DFT results

Crystal	Space group	Case	Functional	Result	lab value
Nd-Ag-Zn compound NdAgZn2	Pnma, #62	-	r2SCAN	photon-energy span of the hyperbolic band 0.00 eV; C* value in CIELAB colour space 4; perceptual lightness L* 80; a* (CIE 1976 L*a*b*) 1; color coordinate b* 4; smallest eigenvalue of the plasma frequency tensor 2.61 eV	-
NaYO2	C2/c	-	r2SCAN	mean atomic volume 14 Å³ per atom	volume 13.62 Å³/atom (diffraction)
TaNb2VTe8 (tantalum niobium vanadium telluride)	P-3m1, #164	-	r2SCAN	planar-surface α_s 59 %; visible light transmittance of a film 10 nm thick 49 %; −ε′/ε″ (633 nm) 0.00; spectral reflectance at 633 nm 39 %; mean imaginary relative permittivity ε″ due to interband transitions in the 800–2500 nm range 14.8; volume-normalized absorption cross-section of a small spherical particle in water, averaged over λ = 700–1350 nm 6.5 μm² per μm³	-
(310)-oriented spinel MgY2Te4 surface	-	-	r2SCAN	E_surf 0.5 J/m²	-
BaRh	Cmcm	-	r2SCAN+rVV10, from the Fermi surface	mean plasma energy ħω_p 3.11 eV	-
Mn-Ga compound Mn2Ga3	P-3m1, #164	-	r2SCAN	calculated bandgap energy 0.0 eV	-
HIO3	P212121	-	HSE06+D3	maximum phonon frequency ω_max at Γ (HSE06, no NAC) 3212 cm-1; strongest IR line intensity normalized to the sum of all IR intensities, calculated with HSE06 39 %; HSE06 integrated intensity of the strongest infrared band 1900 km/mol per formula unit; summed intensity of all IR-active modes per unit volume with the HSE06 hybrid functional 79.44 km/mol per Å³; HSE06 frequency of the most intense IR mode 3182 cm-1	-
SrTa2O6 (strontium tantalum oxide)	Pbcn, #60	(110)-oriented surface	r2SCAN	E_surf 1.0 J/m²	-
NdCu2Ge2 (neodymium copper germanide)	I4/mmm, #139	-	r2SCAN	mean atomic volume 17 Å³ per atom	-
MnFeAs (manganese iron arsenide)	P-62m, #189	-	r2SCAN	mean atomic volume 14 Å³ per atom	volume 13.38 Å³/atom (diffraction)
Pt2LaB2C	I4/mmm, #139	-	r2SCAN	total magnetic moment per atom 0.0 μB/atom	-
La-Fe-Sn compound La6FeSn2	P-62m, #189	-	r2SCAN	bulk modulus B_0 45 GPa	-